| compound | symmetry | case | experiment | functional | remark | result |
|---|---|---|---|---|---|---|
| TiMoS4 | P-6m2 | Bi incorporated on the Mo sublattice, 1-in-4 replacement | - | MACE-MPA-0 (machine-learned potential) | doubtful: it includes the strain energy of another functional's geometry | ΔE_sub 4.91 eV |
| Ta4Nb2CN5 | Pm | neutral Nb-site vacancy (6-fold site), periodic cell with 24 atoms | - | PBE | - | average outward relaxation of the first-neighbor shell around the defect 0.109 Å; greatest distance moved by any host atom 0.171 Å |
| Cs2AgGaF6(110) surface | Fm-3m | film thickness 6.4 Å | - | PBE | - | calculated smallest valence-to-conduction band gap at the same k-point 2.752 eV |
| KH2N | P42/ncm | - | KH2N (P21/m): formation enthalpy = -129 kJ/mol (298 K) | PBEsol | - | ΔH_f -0.41 eV atom⁻¹ |
| B2NP(11-20) surface | P3m1 | film thickness 4.3 Å | - | LDA | - | valence band maximum below the vacuum level 5.64 eV |
| wolframite-type zinc tungstate(001) surface | - | film thickness 7.5 Å | - | HSE06@PBE | - | calculated E_g 4.56 eV |
| TiNbC2(11-20) surface | R-3m | film thickness 7.7 Å | - | PBEsol | - | mean NN distance 2.107 Å; vertical distance between the film's topmost and bottommost nuclei 6.151 Å; min. internuclear distance 2.026 Å |
| HfSe | P-6m2 | - | - | r²SCAN | - | unit-cell parameter a 3.512 Å; c-axis length 3.601 Å; ρ_calc 11.12 g/cm^3; mean NN distance 2.712 Å; min. internuclear distance 2.712 Å |
| ZnTe (zinc telluride) | P6422 | Bi incorporated on the Te sublattice, 16.7% Bi doping | - | PBEsol | - | unit-cell parameter a 4.246 Å; c-axis length 9.784 Å; average distance from the dopant site to its 4 nearest neighbors 2.757 Å; relative variation of the volume per atom 1.039 % |
| CdZnS2(11-20) surface | P3m1 | film thickness 5.9 Å | - | PBEsol+D3(BJ) | - | surface energy 0.71 J/m^2 |
| ScAg2 | - | (001)-oriented slab, approx. thickness 14 Å, Zn instead of the outermost Ag | - | PW91 | - | work function 3.89 eV |
| Pt2Mo-type VNi2(100) surface | Immm | film thickness 5.0 Å | - | PBEsol | - | N(E) within ~0.2 eV of E_F 1.562 states/eV per atom |
| double perovskite La2CoRuO6(010) surface | - | film thickness 8.6 Å | - | PBE | - | work function 4.11 eV |
| Cs3Sn2PbBr9 | P-3m1 | - | - | vdW-DF-C09 | - | ΔH_f -1.73 eV atom⁻¹ |
| Ga2NP | P3m1 | C incorporated on the P sublattice, 1-in-9 replacement | - | PBEsol | - | unit-cell parameter a 3.457 Å; c-axis length 5.795 Å; average distance from the dopant site to its 4 nearest neighbors 1.968 Å; relative variation of the volume per atom -3.366 % |
| chalcopyrite copper indium diselenide(110) surface | - | film thickness 4.1 Å | CuInSe2 (I-42d): ionisation energy = 5.65 eV (single crystal, (011) face, photoelectron spectroscopy) | PBE | - | valence band maximum below the vacuum level 5.04 eV |
| Zn2HfSnO6 | R3 | neutral O-site vacancy (3-fold site), 40-site supercell, all Δμ = 0 relative to the elemental phases | - | MACE-MPA-0 (machine-learned potential) | - | formation energy 4.70 eV |
| Ga3AlSb4 | R3m | - | - | PBEsol | - | unit-cell parameter a 4.334 Å; c-axis length 42.42 Å |
| HfMoN2 | P-6m2 | neutral N vacancy (next to 3 Hf and 2 Mo), 32-atom cell | - | PBEsol | - | N(E) within ~0.4 eV of E_F 0.418 states/eV per atom |
| FeCo2 | - | (0001) film, about 12 Å thick ({111} on the underlying cubic axes), with Pt for the outermost Co | - | LDA | - | N(E) within ~0.2 eV of E_F 0.862 states/eV per atom; DOS spin polarization near E_F -48.97 %; largest atomic spin magnetic moment 2.616 Bohr magnetons |
| BaCO3 (barium carbonate) | Pnma | (001) surface, film thickness 8.9 Å | - | LDA | - | surface energy 0.65 J/m^2 |
| TaMoS4 | P-6m2 | neutral S on the Mo site, 24-site supercell, all Δμ = 0 relative to the elemental phases | - | SevenNet-l3i5 (machine-learned potential) | doubtful: it includes the strain energy of another functional's geometry | formation energy 5.75 eV |
| WMoSe2Te2 | P3m1 | neutral Mo-on-Te antisite (next to 3 Mo), 24-atom cell | - | LDA | - | total spin magnetic moment of the cell 2 Bohr magnetons; largest atomic spin magnetic moment 1.126 Bohr magnetons |
| SnSi4C5 | P3m1 | In incorporated on the Sn sublattice, 1-in-4 replacement | - | PBEsol | doubtful | ΔE_sub 0.70 eV |